Calculated properties

| Compound | Space group | System | Theory | Remark | Result | experiment |
|---|---|---|---|---|---|---|
| K2HfTeO6 | Fm-3m | -1.2% uniaxial strain along [001] | r2SCAN+D3(BJ) | without LO-TO splitting | highest optical phonon frequency at Γ 876 cm^-1 | - |
| Pt3AlTa | Cmcm, no. 63 | - | HSE06 | - | density of states within about 0.2 eV of the Fermi energy 0.251 states/eV per atom | - |
| Rb3KS2 | P-4m2 | - | PBEsol | - | second-order elastic constant C13 11.07 GPa; second-order elastic constant C33 32.29 GPa; second-order elastic constant C44 6.89 GPa; Poisson's ratio from the Hill-averaged bulk and shear moduli 0.303; longitudinal wave velocity of the polycrystalline aggregate 3.276 km/s; transverse acoustic velocity vT in polycrystalline form 1.741 km/s | - |
| 2H-NbSe2 | - | +3% shear strain between [1-100] and [0001] | r2SCAN+D3(BJ) | - | average nearest-neighbor distance 2.595 Å; minimum distance from Se to its nearest neighbors 2.594 Å; longest Se–X distance (X = first-shell neighbor) 2.602 Å | - |
| MgZn3O4 | Cmmm | -1.6% uniaxial strain along [100] | r²SCAN | - | strain-induced change in total energy 1.762 meV atom⁻¹; uniaxial stress σ (positive in tension) -3.730 GPa | - |
| BN | Fmm2, no. 42 | +3% shear strain between [100] and [010] | HISS | - | calculated VBM–CBM gap 5.3 eV | unstrained BN (hexagonal, P63/mmc): band gap = 5.97 eV (bulk) |
| Sn2TaNbO7 | Cm | +1% uniaxial strain along [001] | r²SCAN | without LO-TO splitting | highest optical phonon frequency at Γ 837 cm^-1 | - |
| CoRhCaP2 | I-4m2, no. 119 | +1.5% shear strain between [110] and [001] | PBEsol | - | total magnetic moment per atom 0.1 μ_B/atom | - |
| BaTiO3 | R-3 | on the lattice of BaZrO3 | r²SCAN | - | static k value 32 | unstrained BaTiO3 (P4mm): static permittivity = 1200 (298 K) |
| Al4P3As | R3m, no. 160 | at 6 GPa | r²SCAN | - | volumetric strain -5.898 % | - |
| Ga4La | I4/mmm, no. 139 | - | HSE06 | - | lowest q = 0 optical phonon frequency ν_opt (minus sign if imaginary) 64.75 cm^-1 | - |
| PbTiCa2O6 | Fm-3m, no. 225 | - | PBEsol | doubtful | hole effective mass mh* harmonically averaged over directions 1.136 mₑ | - |
| BaO | P63/mmc, no. 194 | at 6 GPa | r²SCAN | - | volumetric strain -7.902 % | - |
| Cu3AuNi2 | P4/mmm, no. 123 | - | HSE06 | - | mean atomic volume 12 Å^3/atom | - |
| Cu7Rh | Fm-3m, no. 225 | - | PBEsol | without LO-TO splitting | highest optical phonon frequency at Γ 283 cm^-1 | - |
| Zn4NiSc | P-6m2, no. 187 | - | SCAN | doubtful: it includes the strain energy of another functional's geometry | ΔEf -0.4 eV per atom | - |
| MnGe2I6 | C2/m | - | PBEsol+DMFT | - | maximum long-time d-shell magnetic moment in the paramagnetic phase 4.877 μ_B; maximum equal-time d-shell moment 4.889 μ_B | - |
| Co3MoTi4 | P4/mmm, no. 123 | - | EAM (force field) | - | mean atomic volume 15 Å^3/atom | - |
| HgNa2SiS4 | I-42m, no. 121 | on the lattice of Na2HgSiSe4 | HSE06 | - | calculated smallest valence-to-conduction band gap at the same k-point 2.161 eV | - |
| SnGeSi3 | R3m, no. 160 | - | HISS | - | calculated VBM–CBM gap 0.6 eV | - |
| ScAlTa2O8 | Imm2 | - | PBEsol | - | lowest q = 0 optical phonon frequency ν_opt (minus sign if imaginary) 80.79 cm^-1; average high-frequency dielectric constant 5.019; isotropic average of the lattice thermal conductivity tensor at room temperature 8.051 W/m·K; direction-averaged lattice contribution to the thermal conductivity at room temperature with every element isotopically pure 8.053 W/m·K; polarization-averaged long-wavelength refractive index 2.240 | - |
| AlInP2 | P3m1, no. 156 | at 2 GPa | r²SCAN | - | calculated smallest valence-to-conduction band gap at the same k-point 2.164 eV | Al0.5In0.5P (alloy, F-43m): smallest direct gap = 2.69 eV (film, 5 K) |
| TiCu2Pt2 | I4/mmm | - | r²SCAN | - | ΔEf -0.3 eV per atom | - |
| PdIr | P-6m2, no. 187 | - | HSE06 | - | density of states within about 0.2 eV of the Fermi energy 1.173 states/eV per atom | - |
| CsRbAlGaS4 | C2 | - | PBEsol | - | longitudinal wave velocity of the polycrystalline aggregate 2.924 km/s; transverse acoustic velocity vT in polycrystalline form 1.596 km/s; ΘD (elastic) 172.3 K | - |
| CuAu2Ni | Pmmm, no. 47 | - | vdW-DF2 | - | mean atomic volume 16 Å^3/atom | - |
| SnGeO4 | I-4m2, no. 119 | -2.4% biaxial strain in the (001) plane, other dimensions held | optB86b-vdW | - | strain-induced change in total energy 19.01 meV atom⁻¹; average of the two in-plane principal stresses (tension taken as positive) -10.49 GPa | - |
| AlGa4N5 | R3m, no. 160 | - | PBEsol | without LO-TO splitting | highest optical phonon frequency at Γ 772 cm^-1 | - |
| SnAg2Cu2Sb | P4mm, no. 99 | - | PBEsol | without LO-TO splitting | highest optical phonon frequency at Γ 186 cm^-1 | - |
| Cd2OTe | I-42d, no. 122 | -1.5% biaxial strain in the (001) plane | PBEsol | - | mean atomic volume 23 Å^3/atom | - |
| SnGe3Si6 | R3m, no. 160 | - | MACE-MPA-0 (machine-learned potential) | - | G_VRH 38.23 GPa; modulus of elasticity (Hill average) 97.86 GPa; second-order elastic constant C11 128.2 GPa; second-order elastic constant C12 45.73 GPa; second-order elastic constant C13 42.35 GPa; second-order elastic constant C33 150.1 GPa | - |
| Cu4BaP2 | Cmmm, no. 65 | - | PBEsol | - | ΘD (elastic) 307.2 K | - |